rSCAN gives In4P3As (Cm) (+1% biaxial strain in the (001) plane) a me* of 0.06 m_e.
DFT (PBEsol) predicts that CrKAs2S7 (C2) ((001)-plane biaxial strain: +1.6%) has a me* of 0.36 m_e.
DFT (PBEsol) predicts that NiWTi2Si4 (Pm) ((001)-plane biaxial strain: +2.4%) has a maximum distance from W to its first-shell neighbors of 3.271 Å and a lattice strain Δd/d0 of the (001) planes of -2.941 %.
DFT (PBEsol) gives SrSiP (R3) an enthalpy of formation of -0.49 eV per atom.
GFN1-xTB (tight binding) predicts that a two-dimensional structure of tungsten(IV) sulfide (WS2) (uniaxially strained in-plane by +1%, normal to a shortest lattice vector) (remark: without LO-TO splitting) has a highest Γ-point phonon frequency of 447 1/cm.
DFT (PBEsol) gives AlGaIn2Sb4 (Pmm2) (+3% axial strain in the [010] direction) a V/N of 32.1 A^3/atom.
DFT (PBE) predicts that a two-dimensional structure of NbYN2Br2 (remark: doubtful) has a conduction band minimum below the vacuum level of 5.80 eV.
PW91 gives Nd2NiSi3 (P-6m2) a net spin moment of 1.10 μB per atom.
GW (G0W0@PBE) gives zinc-blende GaAs (F-43m) a computed direct band gap of 0.939 eV. In the lab, GaAs (F-43m) shows a band gap of 1.42 eV (zincblende, 300 K, spectroscopic ellipsometry).
DFT (PBE) gives zinc-blende aluminum monophosphide (+1.6% biaxial strain parallel to (001), zero out-of-plane strain) a lowest zone-centre optic mode frequency (negative when imaginary) of 410.5 1/cm.
HSE06@PBE gives cubic barium zirconium oxide (P4mm symmetry prior to optimization) a computed band gap Eg of 5.06 eV. As measured, it has a band gap of 5.02 eV (powder, diffuse reflectance).
DFT (r2SCAN) gives Cs3ScBr6 (Fm-3m) (remark: doubtful) an orientationally averaged effective hole mass (harmonic average) of 2.591 m_e.
PET-OMat-S+D3(BJ) (machine-learned potential) predicts that ordered Mg0.75Zn0.25O (Cmmm) has a V/N of 9.5 A^3/atom.
revPBE predicts that a two-dimensional structure of TiSSe (uniaxially strained in-plane by +2.4%, normal to a shortest lattice vector) has an E_vac − EF of 5.37 eV.
MACE-MPA-0 (machine-learned potential) gives PdCoRu2Si8 (P4mm) a K0 of 165 GPa.
DFT (PBE) predicts that Ga3AlO6 (Cm) (-1.2% uniaxial strain along [010]) has a lattice parameter a of 12.46 Å, a lattice constant b of 3.020 Å, a lattice constant c of 5.823 Å, a density of 5.176 g/cm3, a mean distance to the closest neighbouring atom of 1.851 Å and a shortest Al nearest-neighbour distance of 1.791 Å.
DFT (PBE) gives ordered HgTe0.5S0.5 (R-3m) (using the In2TeS cell parameters) a mean distance to the closest neighbouring atom of 2.952 Å and an average distance from the Hg site to its 6 nearest neighbors of 3.000 Å.
optB88-vdW gives WSSe (P-3m1) (+2.4% axial strain in the [1-100] direction) an E_strained − E_unstrained of 6.392 meV per atom and a σ (uniaxial, tension positive) of 4.156 GPa.
DFT (r2SCAN) gives C49 hafnium digermanide ((001)-plane biaxial strain: +0.5%) a computed band gap Eg of 0.00 eV. Experiment gives unstrained HfGe2 (Cmcm) a band gap of 0 eV (a metal, no gap).
DFT-LDA predicts that Ge2S3Se (P3m1) has a computed band gap Eg of 0.00 eV.
DFT-LDA predicts that Fe2TiO4 (Fd-3m) has a net spin moment of 1.14 μB per atom. Measurements on Fe2TiO4 (Fd-3m) find a saturation moment per atom of 0.029 μB (ulvöspinel, in a saturating field, approximate; weak net moment of a nominal antiferromagnet).
DFT (r2SCAN) predicts that CoFe3B4 (Pm) (-1% axial strain in the [001] direction) has a maximum distance from Fe to its first-shell neighbors of 2.198 Å and an average Poisson strain of 0.281 %.
DFT (PBEsol) predicts that Mn3HgTe4 (P-3m1) has a V/N of 23.5 A^3/atom.
PW91 predicts that Ni3Pd4 (R-3m) (AFM stacking of FM (11-20) layers) (remark: doubtful: it includes the strain energy of another functional's geometry) has an energy with respect to the ferromagnetically initialized state of 90.10 meV per Ni atom.
DFT (r2SCAN) gives NaBiSe2 (R-3m) a stiffness matrix element C33 of 53.45 GPa, a stiffness matrix element C44 of 23.23 GPa, a Poisson's ratio (Voigt–Reuss–Hill average) of 0.243, a longitudinal wave velocity of the polycrystalline aggregate of 3.412 km/s, a vt (polycrystal) of 1.988 km/s and an elastic Debye temperature θD of 219.1 K.
DFT (PBEsol) gives ordered Mg0.2Zn0.8O (R-3m) a V/N of 9.7 A^3/atom.
PET-MAD-S 1.6 (machine-learned potential) gives ordered Sn0.5Ge1.5Pb (I-4m2) a V/N of 31.2 A^3/atom.
MACE-MPA-0 (machine-learned potential) predicts that Cd3Mn2Te5 (R-3m) (+1.5% uniaxial strain along [11-20]) (remark: not the ground state) has a V/N of 27.4 A^3/atom.
PBE+D3(BJ) gives Pt3Ti2Se10 (P-3m1) ((11-20)-plane biaxial strain: -1%) a lattice strain Δd/d0 of the (11-20) planes of 0.534 %.
DFT-LDA gives a sheet of NbMoS3Se (-0.5% biaxial strain in its plane) a DOS within ~0.2 eV of EF of 0.598 states/eV per atom.
EAM (force field) predicts that CoPt3Cu2 (P3m1) (-4.5% biaxial strain in the (11-20) plane) has a V/N of 12.6 A^3/atom.
GLLB-SC gives Hg6CdCaS8 (P-42m) (at p = 2 GPa) an orientationally averaged effective hole mass (harmonic average) of 0.284 m_e.